According to PBE+D3(BJ), a 2D form of Hf3ZrS8 (P2/m, No. 10) (2 layers) has a cleaving energy of 0.42 J/m^2.

At the PBEsol level, the (110) face of MnFeNi2 (Pmmm, No. 47) (8.0 Å film) (remark: not the ground state) shows a specific surface energy of 2.47 J/m^2.

According to AM05, CdSiO3 (R32, No. 155) has a formation energy of -1.82 eV atom⁻¹. In the lab, CdSiO3 (phase not stated) shows a formation enthalpy of -284.5 kcal/mol (298 K).

According to GFN1-xTB (tight binding), GeSi5N8 (I-4, No. 82) has a computed max. energy gap near E_F of 3.725 eV and a computed ε(lowest unoccupied) − ε(highest occupied) of 3.725 eV.

At the SevenNet-l3i5 (machine-learned potential) level, Mn4Fe8CoNi3 (I4mm, No. 107) shows a V/N of 11.2 Å3/atom.

According to PBE, GaAlSbBi (R3m, No. 160) has a formation energy of -0.05 eV atom⁻¹.

At the r²SCAN level, CuAg3SO (R3m, No. 160) shows a V/N of 19.9 Å3/atom.

At the PBE level, Li4Cd2SiGeO8 (Pm) shows a conduction-band effective mass of 0.39 m0.

At the PBEsol level, a film, in (101) orientation, of ZnGa2S4 (about 9 Å thick (on the ordered crystal's own axes), with O for the outermost S) shows an ionization potential (IP) of 6.51 eV.

According to WC, the (110) face of NaCl-type MgSe (7.8 Å film) has a computed energy band gap of 1.30 eV. Experimentally, bulk MgSe (zincblende, F-43m) has a band gap of 4.0 eV.

According to PBEsol, neutral interstitial H in SnGe4 (C2/m, No. 12) (30-atom cell, Ge-rich) has a defect formation energy of 1.27 eV.

At the PBEsol level, the (100) surface of anatase TiO2 (I41/amd) (3.8 Å film) shows an electron affinity (EA) of 4.82 eV. Measurements on TiO2 (anatase, I41/amd) find an electron affinity of 3.9 eV.

According to PBE+D3(BJ), In3GaSe3S (Pm, No. 6) has an average spacing between neighboring layers of 8.168 angstrom.

At the PBEsol level, Mg-site Li in Mg3NH3 (Pm-3m, No. 221) (1 in 12) shows a unit cell dimension a of 4.181 angstrom, an average bond length at the dopant site (6 nearest neighbors) of 2.131 angstrom and a change in cell volume per atom of -0.576 %.

At the PBEsol level, MgAu2TiGe2 (R3m, No. 160) shows a unit cell dimension a of 4.293 angstrom, a cell length c of 21.27 angstrom, a ρ of 8.970 g/cm^3, an average nearest-neighbor distance of 2.613 angstrom and a minimum interatomic distance of 2.591 angstrom.

According to r²SCAN, the (010) face of Cd3ZnTe4 (Cm, No. 8) (11.3 Å film) (remark: doubtful: it includes the strain energy of another functional's geometry) has a specific surface energy of 0.22 J/m^2.

At the LDA level, TaFe (Pm-3m, No. 221) shows a total magnetic moment per atom of 0.41 μ_B/atom.

At the PBEsol level, the (11-20) face of Cd2PI (P3m1, No. 156) (6.5 Å film) shows an ionization potential (IP) of 5.41 eV.

According to MACE-MPA-0 (machine-learned potential), the (001) face of SnBi (Cmce, No. 64) (6.5 Å film) has a specific surface energy of 0.22 J/m^2.

At the r²SCAN level, Ba3SnO5 (I4/mcm, No. 140) shows a formation energy of -2.53 eV atom⁻¹.

According to MACE-MPA-0 (machine-learned potential), PtTe2 (P-3m1, No. 164) has a V/N of 26.1 Å3/atom. Experimentally, PtTe2 (P-3m1) has a volume of 24.43 Å³/atom (diffraction).

According to r²SCAN, NaAgSc2Te4 (P4/mmm, No. 123) has a mean density of states in a window of roughly ±0.4 eV centred on E_F of 0.263 states/eV per atom.

According to PBE, the (10-10) face of B35 FeGe (5.7 Å film) has a total magnetic moment per atom of 0.92 μ_B/atom.

At the PBEsol level, the (010) face of FeNiB2 (Amm2, No. 38) (4.3 Å film) shows a mean density of states in a window of roughly ±0.2 eV centred on E_F of 0.762 states/eV per atom, a spin polarization around the Fermi energy of -27.41 % and a maximum spin magnetic moment on a single atom of 1.878 Bohr magnetons.